Computed values

YPdNiIn, (110) film, about 9 Å thick, with Sn for the outermost In by DFT (PBEsol) → average nearest-neighbor distance ⟨dNN⟩ 2.665 angstrom, distance between the outermost atomic planes 7.548 angstrom, nearest-neighbour distance from a substitution site to the rest of the slab 2.660 angstrom
Ge6TaTi2 (C222) by HSE03 → electronic DOS in a window of about ±0.4 eV centered on the Fermi energy 0.284 states/eV per atom
MgPb2HgSe4 (I-42m) by PET-OMat-S (machine-learned potential) → volume 35 A^3/atom
BaMgAuZn (R3m) by HSE12s+SOC → calculated Eg 0.0 eV
ZrTa2C3 (I4/mmm), (001) surface, 20.3 Å film by DFT-LDA → electronic DOS in a window of about ±0.2 eV centered on the Fermi energy 0.355 states/eV per atom
LuO5ScZr (Cmc21) by DFT (PBEsol) → calculated widest DOS gap near the Fermi level EF 4.338 eV, calculated electronic gap between occupied and empty levels 4.338 eV
β-silver aluminate by HISS → calculated widest DOS gap near the Fermi level EF 3.253 eV, calculated electronic gap between occupied and empty levels 3.253 eV; vs experiment: band gap = 2.83 eV
Mg4S3SnTe2 (Cm) by hybrid DFT (HSE06) → median optical excitation energy 4.819 eV